trigonal Ga6PAs5 (space group P3m1) by GGA-PBEsol -> elastic modulus C13 33.81 GPa, elastic modulus C33 148.9 GPa, elastic modulus C44 39.83 GPa, Poisson's ratio (Voigt–Reuss–Hill average) 0.242, empirical Vickers hardness estimate 6.781 GPa, longitudinal wave velocity of the polycrystalline aggregate 5.073 km s⁻¹
hexagonal AgLa3SiS7 (space group P63), uniaxial strain ∥ [0001]: -1.5% by GGA-PBEsol -> cell volume per atom 22.0 Å3/atom [experiment: unstrained AgLa3SiS7 (P63): volume = 22.67 Å³/atom (293 K, diffraction)]
hexagonal ZrHf5N6 (space group P-6m2), under biaxial strain of -3% in the (0001) plane, other dimensions fixed by r²SCAN -> average nearest-neighbour interatomic distance 2.217 Å, shortest bond length from N to its first coordination sphere 2.208 Å, largest N–ligand distance in the first coordination shell 2.248 Å
tetragonal ordered Zr0.5Ti0.5O2 (space group P-4m2), P = 2 GPa by GGA-PBE -> cell volume per atom 10.7 Å3/atom
trigonal MoCrN2 (space group P-3m1), P = 8 GPa by GGA-PBE (remark: doubtful) -> dilatation ΔV/V -2.196 %
rhombohedral TiSnPb2O6 (space group R3m) by vdW-DF-C09 -> reciprocal of the direction-averaged inverse hole effective mass 0.757 m_0
orthorhombic TaSbO5 (space group Amm2) by LDA -> effective mass of electrons 0.47 m_0
tetragonal WRuO5 (space group P4/nmm) by vdW-DF-C09 (remark: doubtful: it includes the strain energy of another functional's geometry) -> relative energy vs. I4mm ordering -26.04 meV atom⁻¹
triclinic ordered Zr0.25Ti0.75O2 (space group P1), biaxially strained by +0.5% in the (001) plane by GGA-PBE -> largest O–ligand distance in the first coordination shell 2.184 Å, strain component in the direction normal to (001) -0.519 %
rhombohedral Sn2Cu3Co3 (space group R3m) by RPBE -> magnetization M 0.46 μ_B/atom
monoclinic ordered ZnS0.75Se0.25 (space group Pm) by LDA -> computed direct band gap 1.628 eV
tetragonal ordered ZnS0.5Se0.5 (space group P-4m2) by r²SCAN -> cell volume per atom 21.1 Å3/atom
tetragonal Al2Au2Th (space group P4/nmm), under biaxial strain of +1.5% in the (110) plane, other dimensions fixed by PET-OMat-S (machine-learned potential) (remark: without LO-TO splitting) -> top zone-centre optical mode 313 cm^-1
orthorhombic ordered Mg0.25Zn0.75O (space group Pmc21), Pmc21 ordered phase, 33% dissimilar pairs by GGA-PBE -> cell volume per atom 12.3 Å3/atom
monoclinic Sn2ZrHfS8 (space group C2/m) by MACE-MPA-0+D3(BJ) (machine-learned potential) -> arithmetic mean of the Voigt and Reuss shear moduli 25.32 GPa, Young's modulus (Voigt–Reuss–Hill average) 65.46 GPa, Poisson's ratio (Voigt–Reuss–Hill average) 0.293, longitudinal wave velocity of the polycrystalline aggregate 4.325 km s⁻¹, isotropic aggregate V_S 2.342 km s⁻¹, Debye temperature (elastic) 274.1 K
rutile-type calcium dibromide (space group P42/mnm) by rSCAN -> computed direct band gap 4.977 eV
ScYO3 (space group Cm) by r²SCAN -> cell volume per atom 13.6 Å3/atom
monoclinic NbGaS4 (space group P2/m) by PBE+D3(BJ) -> lowest q = 0 optical phonon frequency ν_opt (minus sign if imaginary) -250.8 cm^-1
trigonal InScYN3 (space group P3m1) by GGA-PBE -> arithmetic mean of the Voigt and Reuss shear moduli 95.37 GPa, Young's modulus (Voigt–Reuss–Hill average) 240.9 GPa, elastic modulus C11 327.9 GPa, elastic modulus C12 103.0 GPa, elastic modulus C13 84.63 GPa
tetragonal Bi2HfSrSb4 (space group P4/mmm) by r2SCAN+rVV10 -> computed energy band gap 0.00 eV
tetragonal VZr2HfO8 (space group I-42m) by GGA-PBEsol -> ρ_calc 6.915 g/cm3, average nearest-neighbour interatomic distance 1.959 Å, length of lattice vector a 5.001 Å, cell length c 10.37 Å, average nearest-neighbor distance at the 4-coordinate V site 1.817 Å
KLiTaNbO6 (space group R3) by LDA (remark: doubtful: it includes the strain energy of another functional's geometry) -> enthalpy of formation -3.01 eV/atom
V2O5, sheet by HSE -> computed direct band gap 3.964 eV
hexagonal antiperovskite Ba3NaN by GGA-PBEsol (remark: doubtful) -> mean density of states in a window of roughly ±0.2 eV centred on E_F 0.759 states/eV per atom
orthorhombic Zr2CaBaO6 (space group Amm2) by MACE-MPA-0 (machine-learned potential) -> cell volume per atom 15.1 Å3/atom
t-zirconium(IV) oxide, under biaxial strain of -4.5% in the (100) plane, other dimensions fixed by mBJ -> computed direct band gap 5.111 eV [experiment: ZrO2 (tetragonal, P42/nmc): smallest direct gap = 5.87 eV (film, nanostructure, 5 nm layers in Al2O3 nanolaminate, Al2O3 absorption subtracted, optical transmission and reflection)]
tetragonal In2O2BrI (space group P4mm) by PBE+D3(BJ) -> ρ_calc 6.180 g/cm3, average nearest-neighbour interatomic distance 2.537 Å, length of lattice vector a 3.839 Å, cell length c 8.539 Å, average nearest-neighbor distance at the 4-coordinate In site 2.187 Å
cubic MgLa3 (space group Pm-3m) by optB88-vdW (remark: doubtful) -> mean density of states in a window of roughly ±0.2 eV centred on E_F 1.311 states/eV per atom, average electron speed at the Fermi level 3.304 10⁵ m/s
TaNbN2 (space group P-6m2) by PET-MAD-S 1.6 (machine-learned potential) -> bulk modulus B 283 GPa
δ′-dititanium nitride by r²SCAN -> mean density of states in a window of roughly ±0.2 eV centred on E_F 0.416 states/eV per atom
hexagonal MnCoY2O6 (space group P-6m2) by LDA -> magnetization M 0.56 μ_B/atom
fcc copper, biaxially strained by +1.6% in the (001) plane by GGA-PBE -> mean density of states in a window of roughly ±0.2 eV centred on E_F 0.306 states/eV per atom, average electron speed at the Fermi level 10.86 10⁵ m/s, strain energy E_s 1.802 meV atom⁻¹